{"compound": "TaW₃Ir₄Pt₄", "space_group": "Amm2", "system": "(100) surface", "method": "r²SCAN", "surface energy [J m-2]": 2.31}
{"compound": "Ti2TaGe2C2", "space_group": "R-3m", "method": "r²SCAN", "mean atomic volume [Å³ per atom]": 13.4}
{"compound": "CdCN₂", "space_group": "I4̄2d", "method": "HSE06", "calculated E_g [eV]": 3.78}
{"compound": "Sn12Ge11SeO48", "space_group": "P2/m", "method": "B3LYP", "mean atomic volume [Å³ per atom]": 11.0}
{"compound": "Co6GaB2", "space_group": "Immm", "method": "r²SCAN", "E_f [eV atom⁻¹]": -0.09}
{"compound": "CaNiMnO₄", "space_group": "Pmc2₁", "system": "ion: Ca, by: vacancy, directions: 1", "method": "a search for hops corrected in HSE06 (with a learned potential, which alone relaxed some or all structures)", "remark": "here with no correction for the supercell's size", "activation energy for calcium migration by the vacancy mechanism along the most favourable path, calculated with HSE06 [eV]": 0.64}
{"compound": "MgW₂N₄", "space_group": "R3̄m", "method": "r²SCAN", "incompressibility [GPa]": 310}
{"compound": "Ca₄TiSn₃O₁₂", "space_group": "R3̄", "method": "MS2", "density [g/cc]": 4.77}
{"compound": "LaBi₃O₆", "space_group": "Ia3̄", "method": "PBEsol", "mean atomic volume [Å³ per atom]": 17.2}
{"compound": "Lu16Zr15PO55N", "space_group": "Pm", "method": "r²SCAN", "mean atomic volume [Å³ per atom]": 15.5}
{"compound": "Nb₂N₃", "space_group": "Pnma", "system": "(101) surface", "method": "r²SCAN", "surface energy [J m-2]": 1.71}
{"compound": "La₁₂AgIr₅O₃₆", "space_group": "P1̄", "method": "r²SCAN", "max. atomic moment [μ_B]": 1.04, "μ_0M [T]": 0.00, "absolute spin polarisation at the Fermi level [%]": 0.00, "energy of the lowest non-ferromagnetic order relative to the ferromagnetic state [meV per magnetic atom]": -8}
{"compound": "KCr₂₄S₃₆", "space_group": "P3̄m1", "method": "r²SCAN", "density [g/cc]": 3.24, "E_hull (compound itself excluded from the hull) [meV/atom]": 47, "E_coh per atom [eV atom⁻¹]": 4.15, "N(E_F) [per eV per atom]": 0.12}
{"compound": "Cu₂HgSnTeS₃", "space_group": "Cm", "method": "HSE06", "calculated E_g [eV]": 0.63}
{"compound": "ZrFeGe₂", "space_group": "Pbam", "system": "(110) surface", "method": "r²SCAN", "E_vac − E_F [eV]": 4.00}
{"compound": "PbZrO₃", "space_group": "Pnma", "system": "(010) surface", "method": "r²SCAN", "surface energy [J m-2]": 0.76}
{"compound": "Heusler MgNi₂Sb", "method": "r²SCAN", "calculated E_g [eV]": 0.00}
{"compound": "Ni2Pd3Be3", "space_group": "P4/mmm", "method": "r²SCAN", "mean atomic volume [Å³ per atom]": 10.9}
{"compound": "Co5Ga2As2", "space_group": "R-3m", "method": "r²SCAN", "incompressibility [GPa]": 54}
{"compound": "MgCdSi₂As₄", "space_group": "I4̄", "method": "r²SCAN+rVV10", "mean atomic volume [Å³ per atom]": 23.4}
{"compound": "Zn₂₇Se₂₆", "space_group": "Imm2", "system": "no spin", "method": "r²SCAN", "E_f [eV atom⁻¹]": -0.79}
{"compound": "zeta-V₂O₅", "space_group": "C2/m", "observed": "V2O5 (Pmmn): smallest direct gap 2.3 eV (powder, diffuse reflectance)", "method": "HSE06", "calculated minimum direct band gap [eV]": 3.25}
{"compound": "alpha-La₂S₃", "observed": "La2S3 (phase not stated): band gap 2.8 eV", "method": "r²SCAN", "calculated E_g [eV]": 1.35}
{"compound": "Ba₃Zr₂O₆", "space_group": "I4/mmm", "system": "(101) surface", "method": "r²SCAN", "surface energy [J m-2]": 0.83}